DFT results

Crystal & Space group & Case & Method & Volume per atom [Å3/atom] & expt. \\
\hline
Ca2InGaP2 & P4mm & at 3 GPa & r2SCAN+SOC & 23 & - \\
In5P2AsSb2 & R3m & - & r2SCAN & 30 & - \\
AgAsO3 & C2/m & - & LDA & 12 & AgAsO3 (Pca21): volume = 13.57 Å³/atom (diffraction) \\
HgZn4S5 & I-4 & +0.8% biaxial strain in the (001) plane & PBEsol & 20 & - \\
Rb2HgSnTe4 & I-42m & - & PBEsol & 45 & - \\
CaEuPdPtGe6 & Amm2 & - & r2SCAN & 20 & - \\
NiAuSn4 & P4/mmm & - & MS-B86bl & 23 & - \\
Pt3Sn4 & C2/m & - & PBEsol & 21 & - \\
CaMnSi2O6 & R-3 & - & HSE06 & 13 & CaMnSi2O6 (C2/c): volume = 11.48 Å³/atom (diffraction) \\
Mg3SnTe4 & I-42m & - & B1WC & 36 & - \\
NbMo2C2 & R-3m & - & HISS & 12 & - \\
Ba4SnSiO8 & Pm & - & r2SCAN & 19 & - \\